beta-Fe2O3
functional: DFT-LDA
density of states N(E) averaged over approximately EF ± 0.4 eV: 1.054 states/eV per atom
spin polarisation in the vicinity of the Fermi level: -54.96 %
maximum site-projected spin moment: 2.556 Bohr magnetons
expt.: ordered moment = 4.02 μB (for Fe, 10 K, neutron powder diffraction)

Mg3MoN3 (space group Cmcm), biaxial ε∥ = -0.8%, (001) plane
functional: r2SCAN meta-GGA
V/N: 11.4 Å³ per atom

CaOF (space group C2/m)
functional: SevenNet-0 (machine-learned potential)
V/N: 13.4 Å³ per atom

Co3Ru4Cu5 (space group P3m1)
functional: SevenNet-0 (machine-learned potential)
C44: 26.00 GPa
Poisson's ratio νH in the Hill approximation: 0.413
polycrystalline P-wave velocity: 4.588 km s⁻¹
polycrystalline transverse sound velocity: 1.770 km s⁻¹
elastic-constant Debye temperature TD: 257.2 K